Calculated properties

Compound; Symmetry; Functional; Remark; Theoretical band gap [eV]; experiment
Al1 Fe4 Ge1; P3m1; r2SCAN; -; 0.0; -
KAs; P212121; r2SCAN; -; 1.0; -
Ca4 O19 P6; P-1; r2SCAN; -; 6.3; -
Suzuki-type Na6MgCl8; -; HSE06; -; 6.7; -
Ba1 O4 Sc2; C2/c; HSE06; -; 5.6; -
Hf1 Te3; P21/m; rev-vdW-DF2; -; 0.0; -
Ce1 Na6 O5; Cmcm; HSE06; -; 3.8; -
Ni3 Sb1; Pmmn; r2SCAN; -; 0.0; -
Tb2NiB10; Pbam; HSE06; 4f levels left out; 0.0; -
Sr2NiMoO6; I4/m; r²SCAN+U; -; 2.6; Sr2NiMoO6 (I4/m): band gap = 2.1 eV (nanostructure, optical absorption)
O5 V1 Y2; C2/c; HSE06; -; 2.8; -
Ga1 Li1 Se4 Zn2; I-42m; HSE06; -; 2.8; -
In4 K1; I4/mmm; r2SCAN; -; 0.0; -
C1 Se1 Y2; P63/mmc; HSE06; -; 0.5; -
C2 Hf1 Nb1; R-3m; r2SCAN; -; 0.0; -
NaInSi2O6 clinopyroxene; -; HSE06; -; 5.7; -
Zn2Co3O8; P63mc; r2SCAN; -; 0.5; -
Ga1 Li2 Rh1; Fm-3m; r2SCAN; -; 0.0; -
Rb6Li2MnW6O24·12H2O; R-3m; r²SCAN+U+rVV10; -; 3.1; -
Sb2 Te3; Pnma; HSE06; -; 0.8; Sb2 Te3 (R-3m): band gap = 0.28 eV
MgAl2GeN4; Pmn21; DD-RSH-CAM with spin-orbit coupling; -; 5.6; -
C14H9N2Cl; P21; HSE06; -; 3.3; -
Ca2 P2 S6; P21/c; HSE06; -; 4.2; -
Bi2 Ca5 S6 Se2; P-3m1; HSE06; -; 1.8; -